| crystal | space group | system | measured | theory | result |
|---|---|---|---|---|---|
| orthorhombic Sn2CuAu | Pnnm | (100) in-plane biaxial strain of +3% | - | PBE+D3(BJ) | density of states within about 0.2 eV of the Fermi level 0.352 states/eV per atom; energy relative to the unstrained cell 18.49 meV/atom; mean in-plane stress, positive in tension 4.438 GPa |
| orthorhombic Fe5Mn3 | Cmm2 | - | - | PBEsol | density of states within about 0.2 eV of the Fermi level 1.282 states/eV per atom; spin polarisation near the Fermi level 44.86 %; largest spin moment on one atom 2.176 μB |
| tetragonal Sc2AgNaTe4 | P4/mmm | - | - | PBE | density of states within about 0.2 eV of the Fermi level 0.268 states/eV per atom; shear modulus (Hill average) 23.56 GPa; Young's modulus (Hill average) 61.28 GPa; elastic constant C11 97.58 GPa; elastic constant C12 21.07 GPa; elastic constant C13 28.94 GPa |
| GeSnCSe | R3m | at 2 GPa | - | optB88-vdW | density of states within about 0.2 eV of the Fermi level 0.399 states/eV per atom; mean Fermi velocity 7.110 10⁵ m/s |
| tetragonal MoW2Nb2 | I4/mmm | (001) in-plane biaxial strain of +3% | - | LDA | density of states within about 0.2 eV of the Fermi level 0.565 states/eV per atom; energy relative to the unstrained cell 42.55 meV/atom; mean in-plane stress, positive in tension 13.72 GPa |
| orthorhombic Nb2TaHfC4 | Cmmm | at a pressure of 4.5 GPa | - | r²SCAN | density of states within about 0.2 eV of the Fermi level 0.307 states/eV per atom |
| cubic chromium(III) nitride | Fm-3m | with the lattice vectors of NbN | unstrained CrN (Fm-3m): ordered moment = 2.4 μB (for Cr, in the orthorhombic phase below the Néel point, by neutron diffraction) | MS2 | density of states within about 0.2 eV of the Fermi level 0.072 states/eV per atom; spin polarisation near the Fermi level 42.48 %; largest spin moment on one atom 2.982 μB |
| tetragonal Al4CuCo | P4/mmm | - | - | PBEsol | density of states within about 0.2 eV of the Fermi level 0.503 states/eV per atom |
| hexagonal AlHf4GeC2 | P-6m2 | with the lattice vectors of Ti4AlGeC2 | - | SCAN | density of states within about 0.2 eV of the Fermi level 0.320 states/eV per atom |
| SrAl2Ge2 | P-3m1 | - | - | RPBE | density of states within about 0.2 eV of the Fermi level 0.108 states/eV per atom |
| CaF2-type nickel disilicide | - | (001) in-plane biaxial strain of +1% | - | PW91 | density of states within about 0.2 eV of the Fermi level 0.296 states/eV per atom; mean Fermi velocity 6.736 10⁵ m/s |
| tetragonal Mo2Ni | I4/mmm | - | - | r²SCAN | density of states within about 0.2 eV of the Fermi level 1.382 states/eV per atom; mean Fermi velocity 2.025 10⁵ m/s |